First-principles data

When HfTaTi2O8 (C2/m) is calculated with PBEsol+DMFT, the long-time d-shell moment in the paramagnet (maximum over sites) is 0.397 Bohr magnetons, the largest instantaneous d-shell moment m_inst is 1.227 Bohr magnetons and the quasiparticle mass renormalisation is 1.582.

When Ca4BiSe2Cl (I4/mmm) is calculated with r2SCAN, the a-axis lattice constant is 6.087 angstrom, the c-axis lattice parameter is 12.18 angstrom, the calculated density is 4.141 g/cm³ and the mean NN distance is 3.039 angstrom.

We ran PBEsol on wurtzite-stannite Cu2ZnGeSe4 and found that its cell volume per atom is 21.5 A^3/atom. In the lab, Cu2ZnGeSe4 (I-42m) shows a volume of 21.73 Å³/atom (diffraction).

We ran HSE06 on KNaPH (P3m1) (under uniaxial strain of -1.5% in the [11-20] direction) and found that its cell volume per atom is 23.1 A^3/atom.

When FeAu (R-3m) is calculated with LDA (remark: doubtful), the mean Fermi speed is 3.721 10⁵ m/s.

When YLuSb (P4/nmm) (on the lattice of YScSb) is calculated with HSE06, the electronic DOS in a window of about ±0.2 eV centered on the Fermi energy is 0.514 states/eV per atom.

We ran r2SCAN+rVV10 on Mg4Co8Al3Si (Pm-3m) and found that its cell volume per atom is 11.8 A^3/atom.

We ran PBEsol on TiNbNi2Zn2 (P-3m1) (-1.5% (0001) biaxial strain) and found that its electronic DOS in a window of about ±0.2 eV centered on the Fermi energy is 0.453 states/eV per atom, its ΔE vs. the undeformed cell is 7.968 meV atom⁻¹ and its average in-plane stress (tensile positive) is -6.032 GPa.

We ran rVV10 on FeBr3 (R-3) and found that its magnetic moment is 0.00 μB per atom.

When SrAlBr6 (Fm-3m) is calculated with LDA, the electronic DOS in a window of about ±0.2 eV centered on the Fermi energy is 0.989 states/eV per atom.

We ran PBEsol on AgCdInSe3 (P1) (Cm-ordered, unlike-pair fraction 71%) and found that its cell volume per atom is 27.7 A^3/atom.

When FeNb2Ga2 (P4/mbm) is calculated with PET-OMat-S (machine-learned potential) (remark: without LO-TO splitting), the highest Γ-point phonon frequency is 306 cm-1.

When Hf2TiCr3C2 (P3m1) is calculated with PET-OMat-S (machine-learned potential), the cell volume per atom is 13.4 A^3/atom.

We ran PBEsol+D3(BJ) on MgCdSe2 (R-3m) and found that its relative energy E_rel (reference: P-6m2 structure) is -85.91 meV atom⁻¹.

We ran r2SCAN on Pd6Se (R-3m) (under uniaxial strain of +1% in the [1-100] direction) and found that its a-axis lattice constant is 4.456 angstrom, its c-axis lattice parameter is 18.99 angstrom, its calculated density is 11.06 g/cm³, its mean NN distance is 2.630 angstrom, its smallest first-neighbour distance of palladium is 2.556 angstrom and its first-shell Pd bond distance (max.) is 3.226 angstrom.

When Sn5Ge10Pb (P3m1) (-1% (0001) biaxial strain) is calculated with r2SCAN, the a-axis lattice constant is 4.216 angstrom, the c-axis lattice parameter is 28.32 angstrom, the calculated density is 5.817 g/cm³, the mean NN distance is 2.554 angstrom, the smallest first-neighbour distance of germanium is 2.439 angstrom and the first-shell Ge bond distance (max.) is 2.751 angstrom.

When FeCoIn (P3m1) is calculated with PBEsol, the a-axis lattice constant is 4.208 angstrom, the c-axis lattice parameter is 5.291 angstrom, the calculated density is 9.399 g/cm³ and the mean NN distance is 2.545 angstrom.

When ZrPd2In (P4/mmm) is calculated with vdW-DF-cx, the bulk modulus B0 is 131 GPa.

When Si2PN3 (P2_1) (keeping the Ge2PN3 lattice) is calculated with HSE06, the computed minimum direct band gap is 3.072 eV and the median energy of optical excitations is 6.850 eV.

When VCrMnGe (F-43m) (-3.6% uniaxial strain along [110]) is calculated with WC (remark: doubtful: differences from other cells or methods may come from unequal k-meshes, smearings or other settings), the magnetic moment is 0.44 μB per atom.

We ran WC on TaNi4 (R-3m) and found that its magnetic moment is 0.31 μB per atom.

We ran PET-OMat-S (machine-learned potential) on NbCr4Mo5 (P4/mmm) and found that its cell volume per atom is 14.4 A^3/atom.

We ran PET-MAD-S 1.6 (machine-learned potential) on Ir4ZnGa3 (P4/mmm) and found that its formation energy per atom is -0.44 eV per atom.

When RbNa2Bi (Pmmn) is calculated with PBEsol, the cell volume per atom is 37.4 A^3/atom.